Calculated properties

zinc-blende InP (space group F-43m) was studied in LAK, where its volume equals 26.7 Å³ per atom. In the lab, it shows a volume of 25.27 Å³/atom (diffraction).